- LuGdO3 (space group P-3m1), 2 + 2 superlattice: r2SCAN+SOC net spin moment 1.40 μB/atom
- MnCuNaTeSe (space group P3m1), 1 + 1 superlattice: DFT (LDA) net spin moment 1.00 μB/atom
- RuCo3Y2Si2Ge2 (space group Pmm2), 1 + 1 superlattice: DFT-r2SCAN (remark: doubtful) net spin moment 0.09 μB/atom
- MnMgSe2 (space group P4/nmm), 2 + 2 superlattice: DFT-r2SCAN (remark: not the ground state) net spin moment 1.25 μB/atom
- LiSmTeSe (space group R3m), 1 + 1 superlattice: PBEsol+SOC net spin moment 1.27 μB/atom
- L10 NiCo (space group P4/mmm), 1 + 1 superlattice: PBEsol+SOC net spin moment 1.14 μB/atom; vs observed: Co0.5Ni0.5 (alloy, Fm-3m): saturation moment per atom = 1.14 μB
- VHf4 (space group C2/m): DFT-HSE06 net spin moment 0.47 μB/atom
- VMn2Si (space group F-43m): rMS-RPBEl net spin moment 1.23 μB/atom
- UAsS (space group P4/nmm): HSE12s net spin moment 0.88 μB/atom; vs observed: saturation moment per atom = 0.39 μB (4.2 K, spontaneous moment from easy-axis magnetisation)
- orthorhombic CoMnGe: v2-sregTM net spin moment 1.31 μB/atom; vs observed: net moment = 1.38 μB/atom
- UAuSn (space group P63/mmc): rVV10 net spin moment 0.94 μB/atom
- CoFeRu4Sc6 (space group P4/mmm), 2 + 2 superlattice: DFT-HSE06 net spin moment 0.23 μB/atom
- W2MnMgO8 (space group P2), 1 + 1 superlattice: PBEsol+U (remark: not the ground state) net spin moment 0.42 μB/atom
- WMnP2 (space group P6_3/mmc): DFT-PBEsol net spin moment 0.38 μB/atom
- Ni3Pt2Pd2Mn (space group I4mm), 1 + 1 superlattice: vdW-DF2 net spin moment 0.76 μB/atom
- U2SbAsSe2 (space group P-4m2), 1 + 1 superlattice: DFT (LDA) net spin moment 0.79 μB/atom
- Pt2Pd2Fe3Co3 (space group Pmn21), 2 + 2 superlattice: DFT-r2SCAN net spin moment 1.58 μB/atom
- NiMnN (space group P2_12_12), 2 + 2 superlattice: MGGAC net spin moment 0.74 μB/atom
- AlNiCo2 (space group Fm-3m): DFT-PBEsol net spin moment 0.59 μB/atom
- CrRu2ZnGa (space group P4/mmm), 1 + 1 superlattice: DFT-PBEsol net spin moment 0.22 μB/atom
- CoCr3Ta2 (space group R-3m): AM05 (remark: doubtful) net spin moment 0.13 μB/atom
- Pd4NiCu3 (space group P4/mmm): DFT-PBEsol net spin moment 0.18 μB/atom
- MnRhCoGa (space group F-43m): DFT-PBEsol net spin moment 1.02 μB/atom; vs observed: MnRhCoGa (alloy, Fm-3m): saturation moment per atom = 0.8475 μB (5 K, SQUID magnetometry)
- TaFe2Ni2Zn (space group Imm2), 1 + 1 superlattice: DFT-PBEsol net spin moment 0.48 μB/atom